Computed values

GeSn7 (P-43m), +1.6% uniaxial strain along [110] by optB88-vdW => density of states within about 0.2 eV of the Fermi level 0.108 states/eV per atom, energy relative to the unstrained cell 1.392 meV/atom, uniaxial stress, positive in tension 0.810 GPa
Hf2ZrS2Se4, two-dimensional crystal, uniaxial strain of +0.75% in the sheet plane, transverse to the shortest primitive vector by CHGNet 0.3.0 (machine-learned potential) => lowest optical phonon at the zone centre (negative if imaginary) 47.24 cm⁻¹
B1 NbC by AM05 => density of states within about 0.2 eV of the Fermi level 0.368 states/eV per atom, mean Fermi velocity 8.089 10⁵ m/s
orthorhombic TiSi2O6 (C222), (100) in-plane biaxial strain of -2.25% by optB88-vdW => hole mass (harmonic mean over directions) 2.006 m_e, energy relative to the unstrained cell 7.723 meV/atom, mean in-plane stress, positive in tension -3.281 GPa
anatase TiO2 (I41/amd), under uniaxial strain of +2% in the [110] direction, other dimensions fixed by HSEsol => calculated smallest direct gap 3.772 eV [observed: unstrained TiO2 (anatase, I41/amd): smallest direct gap 3.98 eV (experiment quoted from earlier work)]
tetragonal PbTiO3 (P4mm), (001) in-plane biaxial strain of +1.5% by DFT-PBEsol => strain normal to the (001) plane -3.270 %
orthorhombic Sn2CuO3 (Cmm2) by DFT-r2SCAN => formation energy -1.09 eV per atom
ZrSn2GeSi2N8 (Pm), -4.5% uniaxial strain along [001] by DFT (LDA) (remark: doubtful) => hole mass (harmonic mean over directions) 1.866 m_e
orthorhombic Ta2O5 (Cmmm), (100) in-plane biaxial strain of +2% by GW (G0W0@PBE) => calculated band gap 3.26 eV [observed: Ta2O5 (phase not stated): band gap 4.0 eV (n-type)]
rhombohedral CaZrSb2 (R-3m) by TPSS => volume 28.1 Å³ per atom
EuZn2Ge2 (P4/nmm), +4.5% shear strain between [110] and [001] by DFT-PBE (remark: doubtful) => density of states within about 0.2 eV of the Fermi level 0.475 states/eV per atom, spin polarisation near the Fermi level 55.13 %
ScInN2 (P-3m1), -1.2% uniaxial strain along [0001] by PET-MAD-S 1.6 (machine-learned potential) => energy relative to the unstrained cell 1.812 meV/atom, uniaxial stress, positive in tension -4.160 GPa
monoclinic AgH4BiO4 (P2/m) by PBE+D3(BJ) => volume 11.2 Å³ per atom
monoclinic ordered Ta0.25Nb0.75Si0.75Ge0.25 (Pm), +1.2% [001] uniaxial strain by DFT-PBEsol => density of states within about 0.2 eV of the Fermi level 0.477 states/eV per atom, energy relative to the unstrained cell 1.163 meV/atom, uniaxial stress, positive in tension 1.692 GPa
monoclinic Ti5S8 (C2/m), (001) in-plane biaxial strain of -1.2% by DFT-PBE => volume 17.9 Å³ per atom
alpha-Si3N4 (P31c), +0.5% biaxial strain in the (0001) plane by DFT-PBE (remark: doubtful) => hole mass (harmonic mean over directions) 1.397 m_e
perovskite KMgF3, (001) in-plane biaxial strain of +1% by DFT-PBEsol => lowest optical phonon at the zone centre (negative if imaginary) 137.0 cm⁻¹, mean electronic relative permittivity 2.109, long-wavelength refractive index (mean over directions) 1.452, birefringence (extraordinary less ordinary index) -0.002 [observed: unstrained KMgF3 (Pm-3m): electronic permittivity 1.85 (single crystal, infrared reflectivity at room temperature), refractive index 1.404 (at 632.8 nm)]
Hf3ZrO8 (P-42m), +1.6% biaxial strain in the (001) plane by DFT-PBE => volume 11.7 Å³ per atom
tetragonal BiO2 (P42/mnm), pressurized to 2 GPa by DFT-r2SCAN => volume 15.2 Å³ per atom [observed: BiO2 (P21/m) at ambient pressure: volume 23.80 Å³/atom (298 K, diffraction)]
orthorhombic Na3Tl2CoO4 (Pmn21) by DFT-r2SCAN => net magnetic moment 0.40 μB per atom
cubic Ni2AuSn (Fm-3m) by DFT (LDA) => volume 13.9 Å³ per atom
trigonal Cd6S3SeTe2 (P3m1) by DFT (LDA) => formation energy -0.52 eV per atom
rhombohedral PtNi2Cu4 (R3m), under uniaxial strain of +2% in the [0001] direction, other dimensions fixed by EAM (force field) => energy relative to the unstrained cell 3.586 meV/atom, uniaxial stress, positive in tension 4.699 GPa
triclinic Li2BiAsF12 (P-1) by vdW-DF => calculated band gap 2.59 eV